Al4Ga2N3Sb3 (space group P3m1), external pressure of 1.5 GPa
functional: rVV10
volume: 18.1 Å³/atom

InGaPAs (space group P-4m2)
functional: PET-MAD-S 1.6 (machine-learned potential)
remark: without LO-TO splitting
highest zone-center phonon frequency: 341 cm-1

hexagonal Gd2O3 (space group P-3m1), -4.5% uniaxial strain along [1-100], other dimensions held
functional: DFT-r2SCAN
remark: without LO-TO splitting
highest zone-center phonon frequency: 516 cm-1
observed: unstrained Gd2O3 (Ia-3): highest zone-centre phonon 569 cm⁻¹ (powder, Raman)

Ga8N5P3 (space group P3m1), under biaxial strain of -1.5% in the (0001) plane
functional: DFT-PBE
lattice constant a: 3.413 Å
lattice constant c: 23.05 Å
density: 5.146 g/cm³
mean distance to the nearest neighbour: 2.064 Å
shortest distance from P to its first shell of neighbours: 2.240 Å
longest distance from P to its first shell of neighbours: 2.400 Å

ordered Hf0.25Zr0.5Ti0.25O2 (space group C222), -3% uniaxial deformation along [100], cell otherwise fixed
functional: DFT-PBEsol
mean electron effective mass: 0.80 m_e

K2MgTiO4 (space group Pmm2)
functional: vdW-DF-C09
remark: doubtful
hole mass (harmonic mean over directions): 1.648 m_e

ceria (CeO2) (space group Fm-3m)
functional: DFT-PBE
remark: without LO-TO splitting
highest zone-center phonon frequency: 419 cm-1
observed: highest zone-centre phonon 464 cm⁻¹ (cubic fluorite, ceramic, 300 K, Raman scattering)

KNaI2 (space group R-3m), -3% biaxial strain in the (0001) plane
functional: DFT-PBEsol
remark: without LO-TO splitting
highest zone-center phonon frequency: 160 cm-1